Calculated properties

At the BLYP level, Sc₄InN₅ in R3̄m (biaxially strained by -0.8% in the (0001) plane) shows an E(ε) − E(0) of 2.147 meV atom⁻¹ and a mean in-plane stress σ∥ (positive = tensile) of -3.577 GPa.
According to LDA, LiHgP in F4̄3m (biaxially strained by +3% in the (111) plane) (remark: without LO-TO splitting) has an ω_max(Γ) of 274 cm^-1.
According to r2SCAN, TiVSi₄ in F222 has a density of electronic states g(E) within roughly 0.2 eV on either side of the Fermi level of 0.303 states/eV per atom.
At the PBE+D3 level, BiSbTe3 in Pmc21 (remark: doubtful: it includes the strain energy of another functional's geometry) shows an enthalpy of formation of -0.12 eV/atom.
According to PBE, BaPbZr₂O₆ in Amm2 has an effective mass of electrons of 0.67 m_e.
According to PBE, hexagonal diiron phosphide has a net magnetization of 0.94 Bohr magnetons per atom. Experimentally, it has a saturation moment per atom of 0.98 μB (single crystal, 4.2 K, magnetization along the principal axes).
At the HSE06@PBE level, InGaAl₂N₄ in Pm (biaxially strained by -1.2% in the (010) plane) shows a calculated Eg^dir of 3.049 eV.
At the PBEsol level, Ba3SnHf2O9 in P4/mmm shows a calculated bandgap energy of 2.78 eV.
At the PBEsol level, body-centered cubic palladium shows a crystallographic density Dx of 12.00 g/cc, a mean NN distance of 2.674 Å, a unit-cell parameter a of 3.088 Å and a Pd-site bond length averaged over the 8 nearest neighbours of 2.674 Å. Measurements on Pd (Fm-3m) find a density of 12.03 g/cm³ (293 K).
At the PBE level, Ga₂Al₃P₅ in I4̄m2 (at 1.5 GPa) shows a relative change in volume ΔV/V0 of -1.776 %.
According to MACE-MPA-0 (machine-learned potential), Y₂PdO₄ in I4/mmm has an enthalpy of formation of -2.70 eV/atom.
According to HSE06@PBE, a sheet of Sn3PbO4 (-1.6% uniaxial strain in its plane, at right angles to a shortest lattice vector) has a calculated Eg^dir of 3.786 eV.
According to LDA, LuCoGa5 in P4/mmm has a mean atomic volume of 15.5 A^3/atom.
At the HSE06+D3(BJ) level, GeSi₃O₈ in P3 (+1.6% [0001] uniaxial strain) shows a calculated bandgap energy of 6.56 eV.
According to PBEsol, Cu₂InGaO₄ in P3̄m1 (+1.2% [11̄00] uniaxial strain) has an effective mass of electrons of 0.46 m_e.
According to revTPSS, VCuCl₂F in C2/m (at 4.5 GPa) has a largest on-site spin moment of 2.456 μ_B.